HSE gives GeTiO3 (space group P4mm, No. 99) a calculated minimum direct band gap of 4.083 eV and a median of the energy distribution of optical transitions of 8.134 eV.
GGA-PBEsol predicts that the nickel zinc oxide Ni3ZnO7 (space group R-3, No. 148) ((0001) in-plane biaxial strain of +2%) has a calculated minimum direct band gap of 0.798 eV.
MS-PBEl predicts that ordered In1.5Ga0.5Ge2O7 (space group R-3m, No. 166) has a calculated minimum direct band gap of 1.741 eV.
HSEsol predicts that beta-CuCNS (space group R3m, No. 160) has a calculated minimum direct band gap of 3.549 eV. When CuCNS (rhombohedral beta-CuCNS, R3m) is measured, the smallest direct gap is 3.84 eV (film, UV-vis absorption).
GGA-PBEsol gives the potassium bismuth niobium sulfide KBi2NbS6 (space group C2/m, No. 12) a calculated minimum direct band gap of 0.580 eV.
DD-PBE0 gives the barium zirconium oxide BaZrO3 (space group I4/mcm, No. 140) a calculated minimum direct band gap of 5.050 eV. Measurements on BaZrO3 (cubic perovskite, Pm-3m) find a smallest direct gap of 4.89 eV (UV-visible transmittance).
HSE predicts that ordered Mg0.25Zn0.75S0.5Se0.5 (space group Pmm2, No. 25) has a calculated minimum direct band gap of 2.878 eV, an arithmetic mean of the Voigt and Reuss shear moduli of 27.35 GPa, a Hill Young's modulus E_H of 71.86 GPa, a Poisson's ratio (Hill) of 0.314, a v_L (polycrystal) of 4.937 km/s and a v_t (polycrystal) of 2.573 km/s.
HSE03 predicts that Sr2GeS3 (space group C2/c) has a calculated minimum direct band gap of 3.043 eV and a median of the energy distribution of optical transitions of 5.428 eV.
GGA-PBEsol predicts that Li5NI2 (space group Immm, No. 71) (lattice fixed to that of Li5NBr2) has a calculated minimum direct band gap of 2.212 eV.
DSH predicts that C6H3I3 (space group P212121, No. 19) (4.5 GPa) has a calculated minimum direct band gap of 4.156 eV.
vdW-DF2 predicts that C16H24Cl2N2O4 (space group P-1, No. 2) ((001) in-plane biaxial strain of +2%) has a calculated minimum direct band gap of 1.621 eV.
r²SCAN predicts that the scandium copper silver oxide Sc2CuAgO4 (space group C2/m, No. 12) has a calculated minimum direct band gap of 2.679 eV.
rev-vdW-DF2 gives In4TeSeS2 (space group P1) a calculated minimum direct band gap of 0.387 eV.
r²SCAN gives ordered Cs0.5Rb1.5S (space group P-4m2, No. 115) a calculated minimum direct band gap of 2.323 eV.
mBJ gives ordered Rb1.5K0.5CuSb (space group Pm, No. 6) a calculated minimum direct band gap of 1.814 eV.
PBEsol+D3 gives Cs2SiAsP (space group Ima2) a calculated minimum direct band gap of 1.524 eV.